* wolframite nickel(II) tungstate: SCAN largest spin moment on one atom 1.707 μB; vs observed: ordered moment = 2.25 μB (for Ni, by neutron diffraction, on a single crystal)
* ZrTeHI in R3m: PET-OMat-S+D3(BJ) (machine-learned potential) lowest optical phonon at the zone centre (negative if imaginary) 94.45 cm⁻¹
* V₃S₂Te₄ in P3m1: r2SCAN+rVV10 theoretical band gap 0.00 eV
* C₁₂H₁₆CdN₂S₈ in C2/m, (010) in-plane biaxial strain of +0.8%: HSE06+D3(BJ) theoretical smallest direct gap 2.390 eV
* Hf3ScSb2 in P-4m2: PET-OMat-S (machine-learned potential) formation energy -0.42 eV per atom
* Ni₂CuSn₄ in R3̄m: r2SCAN+rVV10 density of states within about 0.2 eV of the Fermi level 0.310 states/eV per atom
* L12 Cu₃Ag in Pm3̄m: r²SCAN Poisson's ratio (Hill average) 0.348, longitudinal speed of sound in a polycrystal 4.679 km/s, transverse speed of sound in a polycrystal 2.261 km/s, elastic Debye temperature 321.9 K
* C₄H₁₂Cl₂CoN₂₀ in P4nc, at 4 GPa: r2SCAN+rVV10 largest spin moment on one atom 0.885 μB
* Ta₃Si₅C₈ in P3m1: PET-OMat-S (machine-learned potential) shear modulus (Hill average) 99.14 GPa, Young's modulus (Hill average) 253.9 GPa, elastic constant C11 358.8 GPa, elastic constant C12 95.37 GPa, elastic constant C13 109.0 GPa, elastic constant C33 394.2 GPa
* La₂GaTe in Cmcm: N12 density of states within about 0.2 eV of the Fermi level 0.888 states/eV per atom
* PdWS₂Se₂ in P3̄m1: rev-vdW-DF2 formation energy -0.29 eV per atom
* Hf7Ru in I4/mmm: LDA density of states within about 0.2 eV of the Fermi level 1.305 states/eV per atom
* Ta₅Mn₄Ni in P4/mmm, (001) in-plane biaxial strain of +3%: GGA-PBEsol (remark: doubtful) density of states within about 0.2 eV of the Fermi level 0.621 states/eV per atom
* Ag7AuGa2Sb in Cm: WC density of states within about 0.4 eV of the Fermi level 0.309 states/eV per atom
* VCo₅Ga₆ in Immm: r²SCAN magnetic moment 0.37 μB per atom
* VIn₄ in Im3̄m: r²SCAN density of states within about 0.2 eV of the Fermi level 0.396 states/eV per atom, spin polarisation near the Fermi level -81.40 %, shear modulus (Hill average) 37.75 GPa, Young's modulus (Hill average) 94.14 GPa, elastic constant C11 107.1 GPa, elastic constant C12 39.47 GPa
* TaNiPt in C2/m, (001) in-plane biaxial strain of +2%: CHGNet 0.3.0 (machine-learned potential) volume 14.9 Å³ per atom
* BaSnCuSe3 in P21/m, +2% biaxial strain in the (010) plane, other dimensions held: MACE-MPA-0 (machine-learned potential) energy relative to the unstrained cell 4.183 meV/atom, mean in-plane stress, positive in tension 1.086 GPa
* Cs₃LiPd₂H₄ in Amm2: HSE theoretical band gap 0.81 eV
* Zr₃PbO in Cmcm: LDA (remark: doubtful: it includes the strain energy of another functional's geometry) formation energy -1.37 eV per atom
* Mo3Se4 in R-3: MACE-MPA-0 (machine-learned potential) formation energy -0.54 eV per atom
* triclinic tungstic oxide: r²SCAN hole mass (harmonic mean over directions) 2.021 m_e
* Zn₂SnSiO₆ in R3: GGA-PBEsol lowest optical phonon at the zone centre (negative if imaginary) 109.9 cm⁻¹, mean electronic relative permittivity 4.512, long-wavelength refractive index (mean over directions) 2.124, birefringence (extraordinary less ordinary index) -0.032
* CoPtAg₂Al₄ in P4mm: GGA-PBEsol density of states within about 0.2 eV of the Fermi level 0.319 states/eV per atom, spin polarisation near the Fermi level -1.68 %, largest spin moment on one atom 0.611 μB
* BiAlCl6 in R-3: vdW-DF-cx formation energy -1.44 eV per atom
* gamma-MnS in P63mc, at 1 GPa: HSE (remark: not the ground state; doubtful) theoretical band gap 1.79 eV
* Sc₄SnSe₃ in Cmmm: PET-OMat-S (machine-learned potential) bulk modulus 72 GPa
* NbVO5 in P4/nmm, +1% uniaxial strain along [001]: HSE theoretical band gap 3.06 eV
* Zr₄S₂Se₅Te in P3m1, (0001) in-plane biaxial strain of +1.5%: sX-LDA theoretical band gap 0.00 eV
* Ba₂RuFeO₆ in Fm3̄m: r²SCAN theoretical band gap 0.18 eV
* Na₂ThAs₂ in P3̄m1: r²SCAN volume 26.4 Å³ per atom
* Al₃B₃N₃SbP₂ in P31m, (0001) in-plane biaxial strain of +1.5%: r²SCAN theoretical band gap 0.80 eV